First-principles data

Task: estimate the PBEsol+D3(BJ) result for trigonal Al<sub>2</sub>PAs (P3m1, #156) (+3.6% biaxial strain in the (0001) plane).
Answer: computed band gap 1.22 eV

Task: estimate the HSE06@PBE result for tetragonal tantalum(V) oxide (Ta<sub>2</sub>O<sub>5</sub>) (I4/mmm, #139).
Answer: computed band gap 3.44 eV
Experiment gives Ta2O5 (phase not stated) a band gap of 3.9 eV.

Q: What does DFT-r2SCAN give for cubic SnBaN<sub>3</sub> (Pm-3m, #221) (at 3 GPa)?
A: The computed band gap is 0.00 eV.

Q: What does DFT-HSE06 give for Li5TaO5 (C2/m)?
A: The computed band gap is 5.33 eV.

Task: estimate the DFT-PBEsol result for HfZrO4 (P-4m2) (+1.6% uniaxial strain along [110], other dimensions held).
Answer: computed band gap 4.06 eV

Q: What does PBE+D3(BJ) give for trigonal Ga<sub>3</sub>B<sub>3</sub>N<sub>5</sub>Sb (P3m1, #156)?
A: The computed band gap is 0.00 eV.

Task: estimate the DFT (LDA) result for orthorhombic Sn<sub>5</sub>CdO<sub>6</sub> (Pmm2, #25) (-4.5% biaxial strain in the (001) plane, other dimensions held).
Answer: computed band gap 0.00 eV

Task: estimate the PBEsol+D3(BJ)+SOC result for triclinic Be<sub>4</sub>I<sub>5</sub>Br<sub>3</sub> (P1, #1) (at 1.5 GPa).
Answer: computed band gap 3.57 eV

Task: estimate the PBE0@PBE result for tetragonal ZrHf<sub>3</sub>O<sub>8</sub> (P-42m, #111) (+1% biaxial strain in the (001) plane, other dimensions held).
Answer: computed band gap 6.98 eV

Q: What does PBE0@PBE give for MgZnSe2 (P3m1)?
A: The computed band gap is 3.37 eV.

Task: estimate the DFT-HSE06 result for monoclinic Zn<sub>4</sub>Te<sub>2</sub>SSe (C2, #5) (C2 order).
Answer: computed band gap 1.98 eV

Task: estimate the DFT-HSE06 result for Pb2ZrTiO6 (Pmm2) (+1.5% biaxial strain in the (010) plane) (remark: doubtful: the step to a band edge, which was taken from another method's bands, may not hold here).
Answer: computed band gap 3.61 eV

Q: What does DFT-PBEsol give for orthorhombic Al<sub>2</sub>Co<sub>3</sub>GeO<sub>8</sub> (Imm2, #44) (-1.5% uniaxial strain along [100])?
A: The computed band gap is 0.00 eV.

Task: estimate the PBE0@PBE result for monoclinic Ge<sub>5</sub>Si<sub>11</sub> (Pm, #6) (+1% biaxial strain in the (001) plane).
Answer: computed band gap 1.64 eV

Task: estimate the HSE06@PBE result for PbSb2O6-type SrSb2O6 (P-31m) (+3% biaxial strain in the (0001) plane, other dimensions held).
Answer: computed band gap 3.79 eV
As measured, unstrained SrSb2O6 (P-31m) has a band gap of 5.0 eV (powder, optical).

Q: What does PBE0 give for rhombohedral ScGa<sub>3</sub>O<sub>6</sub> (R3, #146) (on the lattice of Ga3AlO6)?
A: The computed band gap is 6.37 eV.

Task: estimate the r2SCAN+rVV10 result for orthorhombic Cd<sub>4</sub>S<sub>2</sub>SeTe (Pmm2, #25) (at 4.5 GPa).
Answer: computed band gap 0.00 eV

Q: What does DFT-HSE06 give for W4SeTe7 (P3m1)?
A: The computed band gap is 0.83 eV.

Q: What does DFT (LDA) give for monoclinic HgCd<sub>4</sub>Mg<sub>3</sub>Se<sub>8</sub> (Pm, #6) (+2% biaxial strain in the (010) plane, other dimensions held)?
A: The computed band gap is 0.60 eV.

Task: estimate the DFT-HSE06 result for orthorhombic Al<sub>4</sub>P<sub>3</sub>Sb (Amm2, #38).
Answer: computed band gap 1.10 eV

Q: What does HSE06@PBE give for orthorhombic BeSiCO (Amm2, #38)?
A: The computed band gap is 1.78 eV.

Task: estimate the PBE0 result for orthorhombic HgCu<sub>2</sub>SiTe<sub>4</sub> (Aem2, #39).
Answer: computed band gap 1.56 eV

Task: estimate the HSEsol result for trigonal AlGa<sub>2</sub>N<sub>3</sub> (P3m1, #156) (P3m1 order with 33% unlike pairs).
Answer: computed band gap 3.73 eV
Measurements on AlGa2N3 (alloy, P63mc) find a band gap of 4.09 eV (film, photoluminescence peak).

Task: estimate the DFT-PBEsol result for monoclinic lead(II) tellurite (PbTeO<sub>3</sub>) (P2<sub>1</sub>/m, #11) (+2% uniaxial strain along [010], other dimensions held).
Answer: computed band gap 2.16 eV

Q: What does DFT (LDA) give for monoclinic Ni<sub>2</sub>PdPtSi<sub>4</sub> (Pm, #6) (+1% biaxial strain in the (010) plane)?
A: The computed band gap is 0.00 eV.

Q: What does DFT-PBE give for trigonal Pb<sub>5</sub>HfC<sub>3</sub>Ge<sub>3</sub> (P3m1, #156) (at 2 GPa)?
A: The computed band gap is 0.00 eV.

Q: What does DFT-r2SCAN give for orthorhombic NiCuAg<sub>4</sub>Sb<sub>2</sub> (Pmm2, #25)?
A: The computed band gap is 0.00 eV.

Task: estimate the PBE0@PBE result for tetragonal Li<sub>3</sub>PS<sub>2</sub>Se<sub>2</sub> (P-42m, #111) (Cmm2 order with 57% unlike pairs) (remark: doubtful: the cells may differ in a second way, such as a distortion that only some of them made, so their differences needn't come from the stated change).
Answer: computed band gap 3.61 eV

Task: estimate the DFT-HSE06 result for tetragonal Al<sub>2</sub>YLaO<sub>6</sub> (I-42m, #121) (+0.8% uniaxial strain along [100]).
Answer: computed band gap 5.22 eV

Q: What does HSE06@PBE give for Sn6SiO8 (P63mc) (-0.5% uniaxial strain along [0001])?
A: The computed band gap is 2.60 eV.

Task: estimate the DFT-r2SCAN result for β-trisilicon tetranitride (+1% uniaxial strain along [0001]).
Answer: computed band gap 4.76 eV
Experiment gives unstrained Si3N4 (amorphous) a band gap of 5.0 eV (approximate value).

Q: What does HSE06@PBE give for hexagonal Mo<sub>3</sub>WTe<sub>8</sub> (P-6m2, #187) (+1% uniaxial strain along [1-100])?
A: The computed band gap is 1.07 eV.